With hybrid DFT (HSE06), we obtain for InGaSe2 in P42/m a calculated E_g^dir of 2.447 eV and a median photon energy hν for optical transitions of 5.310 eV.
With DFT (r2SCAN), we obtain for MgGaSiN3 in Cc a calculated E_g^dir of 4.226 eV.
With TM, we obtain for rocksalt CaO in Fm-3m (-2.4% uniaxial strain along [110]) a calculated E_g^dir of 3.908 eV. In the lab, unstrained CaO (NaCl structure, Fm-3m) shows a smallest direct gap of 6.88 eV (2 K, at X).
With HSEsol, we obtain for orthorhombic tridymite (SiO2) in C2221 a calculated E_g^dir of 7.370 eV. Measurements on SiO2 (P42/mnm) find an optical gap of 8.75 eV (single crystal, 290 K, optical absorption threshold).
With hybrid DFT (HSE06), we obtain for RbNiO6I in P312 (at 4.5 GPa) a calculated E_g^dir of 3.327 eV and a median photon energy hν for optical transitions of 6.862 eV.
With HSE06@PBE, we obtain for HfGeO4 in Pc a calculated E_g^dir of 5.520 eV.
With r²SCAN50, we obtain for CrF6 in R-3 (at 6 GPa) a calculated E_g^dir of 5.913 eV.
With HSE06+D3, we obtain for AuGaP2Se6 in P-31c a calculated E_g^dir of 1.110 eV.
With DFT (r2SCAN), we obtain for Bi3SbO2S4 in Cm (at 3 GPa) a calculated E_g^dir of 1.447 eV.
Calculations on Ba2AgLiTe2F2 in P-4m2 (+4.5% shear strain between [001] and [100]) with evGW@r²SCAN yield a calculated E_g^dir of 3.684 eV and a median photon energy hν for optical transitions of 6.625 eV.
With HSE06+D3, we obtain for CClN in Pmmn a calculated E_g^dir of 7.436 eV.
With DFT (LDA), we obtain for C3H12AlN in R3m a calculated E_g^dir of 5.140 eV.
Calculations on C7H7NO3S in P-1 (at 2 GPa) with SCAN0 yield a calculated E_g^dir of 3.775 eV.
With DD-RSH-CAM, we obtain for InAl3P2As2 in Cmm2 (on the lattice of GaAl3P2As2) a calculated E_g^dir of 1.949 eV.
Calculations on BaSnCl4 in P4/mmm with SCAN yield a calculated E_g^dir of 3.734 eV.
With SG4, we obtain for Ba2SnO4 in Fddd a calculated E_g^dir of 2.635 eV.
With hybrid DFT (HSE06), we obtain for Ca4HgSe5 in R-3m a calculated E_g^dir of 2.387 eV.
Calculations on C6H9N3S2 in P21 (+2.4% biaxial strain in the (001) plane) with HSE12 yield a calculated E_g^dir of 3.308 eV and a hole effective mass (harmonic mean over directions) of 3.152 m0.
Calculations on Ca4MgCdP2As2 in Cm with r²SCANh yield a calculated E_g^dir of 2.264 eV.
Calculations on Cs2TiF2Br2Cl2 in Fmmm with hybrid DFT (HSE06) yield a calculated E_g^dir of 3.256 eV.
With rev-vdW-DF2, we obtain for rhombohedral Bi2Se3 in R-3m (+1% uniaxial strain along [11-20]) (remark: doubtful: the gap is so narrow that the bands may be crossed or inverted) a calculated E_g^dir of 0.143 eV. As measured, unstrained Bi2Se3 (tetradymite, R-3m) has a band gap of 0.27 eV (298 K).
With DFT (r2SCAN), we obtain for CdCN2 in R-3m (-2.4% biaxial strain in the (0001) plane) a calculated E_g^dir of 2.900 eV.
Calculations on C20H28Br2O4 in P21/c with DD-r²SCANH yield a calculated E_g^dir of 6.722 eV.
With QSGW, we obtain for half-Heusler ZrPdPb in F-43m a calculated E_g^dir of 1.431 eV.
With HSE06@PBE, we obtain for defect chalcopyrite CdAl2Se4 a calculated E_g^dir of 2.965 eV. As measured, it has a band gap of 2.95 eV (single crystal, 295 K, transmittance and reflectance).
Calculations on Ga3B2Sb5 in I-4m2 (on the lattice of Al3B2Sb5) with hybrid DFT (HSE06) yield a calculated E_g^dir of 0.587 eV.
With revTPSS, we obtain for Ge4SPoTe2 in Fmm2 (remark: doubtful: the gap is so narrow that the bands may be crossed or inverted) a calculated E_g^dir of 0.179 eV.
Calculations on C4H5N3O2 in P1 (at 4 GPa) with HSE06+D3 yield a calculated E_g^dir of 2.973 eV and a hole effective mass (harmonic mean over directions) of 1.277 m0.
With GW (G0W0@r²SCAN), we obtain for W3MoO12 in I4mm (+2% biaxial strain in the (110) plane, other dimensions held) a calculated E_g^dir of 1.089 eV.
With vdW-DF, we obtain for CuBiS2 in I-42d (on the lattice of CuInS2) a calculated E_g^dir of 0.541 eV. Experimentally, unstrained CuBiS2 (Pnma) has a band gap of 1.65 eV.
With DD-r²SCANH, we obtain for La2S2HF in P-6m2 (on the lattice of La2Se2HF) a calculated E_g^dir of 3.911 eV.
Calculations on La2SnBr2 in R-3m (+1% biaxial strain in the (0001) plane) with HSE06+D3 yield a calculated E_g^dir of 0.924 eV, a strain energy E_s of 1.439 meV atom⁻¹ and an avg. in-plane stress (+ = tension) of 0.666 GPa.